Task: estimate the PBEsol result for a (010)-oriented ordered Mg0.8Zn0.2O surface (space group Immm, No. 71) (film 6.3 angstroms in thickness).
Answer: mean distance to the nearest neighbour 2.097 Å, distance between the film's outermost nuclei 4.295 Å and shortest distance between two atoms 2.069 Å

Q: What does r²SCAN+D4 give for a (0001)-oriented β-Si3N4 surface (film 7.3 angstroms in thickness)?
A: The ionization energy is 5.95 eV.

Q: What does PBE give for a (11-20)-oriented LiCl surface (space group P63mc, No. 186) (film 13.7 angstroms in thickness)?
A: The electron affinity is 1.71 eV.

Q: What does r²SCAN+D3(BJ) give for NaNbCl6 (space group P21/c, No. 14)?
A: The volume is 25.3 Å³/atom.
In experiments on NaNbCl6 (P21/c), the volume is 26.04 Å³/atom (diffraction).

Q: What does PBEsol give for Cd substituting for Ga in InGaZnO4 (space group R3m) (1 in 4) (remark: doubtful)?
A: The net spin moment of the cell is 0.940 μB.

Task: estimate the HSE06+D3(BJ) result for a (001) surface slab of SnO2 (thickness t ≈ 8 Å).
Answer: calculated smallest direct gap 2.123 eV

Task: estimate the PBE+D3 result for a (11-20)-oriented MgSnCS surface (space group R3m, No. 160) (film 5.7 angstroms in thickness).
Answer: electron affinity 3.35 eV

Task: estimate the r2SCAN result for a neutral N vacancy (site 2 of 4) in Ge3N4 (space group P31c) (28-atom cell).
Answer: net spin moment of the cell 1 μB and largest spin moment on one atom 0.051 μB